crystal	space group	case	theory	result	experimental value
scandium aluminum nitride (ScAl₃N₄)	#8	(100) in-plane biaxial strain of +2%, no out-of-plane cell relaxation	PET-OMat-S (machine-learned potential)	strain energy per atom 11.86 meV/atom; average in-plane stress (tensile positive) 7.832 GPa	-
Mg2Cd2S3Se	Cmmm	+2% biaxial strain in the (010) plane	PBEsol+D3(BJ)	frequency of the lowest Γ-point optical mode (negative values denote imaginary frequencies) -80.95 cm^-1	-
yttrium aluminum nitride (YAl₂N₃)	#71	-	SevenNet-l3i5 (machine-learned potential)	volume 11 A^3/atom	-
Mg₆SeTe₅	#8	-	HSEsol	calculated VBM–CBM gap 3.0 eV	-
potassium copper oxide (KCu₃O₂)	#166	under 2.5 GPa pressure	GW (G0W0@PBE)	calculated direct band gap 2.924 eV	-
indium gallium yttrium nitride (In₂GaYN₄)	#6	under 6 GPa pressure	HSE06@PBE	calculated VBM–CBM gap 1.8 eV	-
Hg3SeTe2	Imm2	on the lattice of Cd3SeTe2	GGA-PBEsol	mean NN distance 2.703 Å; Hg-site bond length averaged over the 4 nearest neighbours 2.754 Å	-
gallium indium oxide (GaInO₃)	#8	-	vdW-DF-cx	volume 12 A^3/atom	GaInO3 (P63/mmc): volume 11.42 Å³/atom (diffraction)